First-principles data

## In2Al2GaSb4As in Imm2
SevenNet-l3i5 (machine-learned potential) results
volume: 31.2 Å³ per atom

## CdMoF6 in R-3
DFT (r2SCAN) results
remark: doubtful: two programs disagree under PBEsol
volume: 14.7 Å³ per atom

## ZrPb2CGe2 in I-4m2
SevenNet-0 (machine-learned potential) results
remark: doubtful: it relaxed to a cell whose proportions differ from the given one's by over 8%
volume: 25.6 Å³ per atom

## TiS in Cmcm
DFT-PBEsol results
volume: 14.3 Å³ per atom
expt.: TiS (R-3m): volume = 14.86 Å³/atom (diffraction)

## AlAsS4 in I-4
DFT (LDA) results
remark: doubtful: it relaxed to a cell whose proportions differ from the given one's by over 8%
volume: 21.8 Å³ per atom

## Cu1 Mo6 Pt1 in Pm-3
DFT (LDA) results
volume: 14.5 Å³ per atom

## yttrium monoxide in P6_3/mmc
optB86b-vdW results
volume: 13.9 Å³ per atom

## stishovite (SiO2) in P42/mnm, -3% uniaxial strain along [100]
PET-OMAD-S+D3(BJ) (machine-learned potential) results
volume: 7.7 Å³ per atom
expt.: unstrained SiO2 (P42/mnm): volume = 7.75 Å³/atom (diffraction)

## Ge1 P1 Ta1 in P4/nmm
DFT (r2SCAN) results
volume: 15.9 Å³ per atom

## C2 La1 N1 Sc2 in P-3m1
MACE-MPA-0 (machine-learned potential) results
volume: 14.3 Å³ per atom

## Sr2Sc2Si2O in I4/mmm
SevenNet-l3i5 (machine-learned potential) results
volume: 22.4 Å³ per atom

## Re2 Ta1 Ti1 in Pmmm
hybrid DFT (HSE06) results
volume: 15.5 Å³ per atom

## Co8 Pd1 in I4/mmm
vdW-DF2 results
volume: 12.3 Å³ per atom

## SrMgCu2 in R-3m
MACE-MPA-0 (machine-learned potential) results
volume: 23.7 Å³ per atom

## BeS in P42/mnm
WC results
volume: 14.9 Å³ per atom

## cubic magnesium silicide, biaxially strained by -2% in the (111) plane
LAK results
volume: 20.3 Å³ per atom
expt.: unstrained Mg2Si (Fm-3m): volume = 21.22 Å³/atom (diffraction)

## rocksalt aluminum nitride, at 15 GPa
AM05 results
volume: 7.9 Å³ per atom
expt.: AlN (P63mc) at ambient pressure: volume = 10.43 Å³/atom (diffraction)

## Mg2ScSn in P4/mmm, +1.2% biaxial strain in the (001) plane
vdW-DF-cx results
volume: 21.8 Å³ per atom

## ordered Ba0.5Sr0.5I1.5Cl0.5 in R3m
DFT (r2SCAN) results
volume: 42.5 Å³ per atom

## MgAl2Se4 in I-42m
WC results
volume: 24.7 Å³ per atom

## Au5 Ta1 in C2/m, at 12 GPa
DFT (r2SCAN) results
volume: 16.5 Å³ per atom

## ordered LuTe0.5S0.5 in R-3m
DFT-PBEsol results
volume: 22.3 Å³ per atom

## Ca1 In1 Zn1 in C2/m
DFT (r2SCAN) results
volume: 23.7 Å³ per atom

## Nb1 S4 W1 in P2/m
r2SCAN+D3(BJ) results
volume: 18.5 Å³ per atom

## Ag1 Bi1 Cr2 F8 in I422
DFT-PBEsol results
volume: 13.9 Å³ per atom

## Al2 Ga1 Ge1 in R3m
DFT (r2SCAN) results
volume: 18.8 Å³ per atom

## Ru3 Zr5 in P4/mmm
DFT (r2SCAN) results
volume: 18.6 Å³ per atom

## Hf1 Nb2 Si6 in C222
MS1 results
volume: 14.9 Å³ per atom

## Ga1 In1 S2 Se1 in Cmc2_1, uniaxially strained by -1.5% along [010]
r2SCAN+D3(BJ) results
volume: 23.1 Å³ per atom

## Mg2 N2 Zn1 in C2/m
r2SCAN+D3(BJ) results
volume: 13.0 Å³ per atom

## Ag3 As1 Se4 in P-43m
DFT (r2SCAN) results
volume: 26.1 Å³ per atom

## niobium dioxide in R3m
DFT (LDA) results
volume: 11.8 Å³ per atom
expt.: NbO2 (I41/a): volume = 11.72 Å³/atom (diffraction)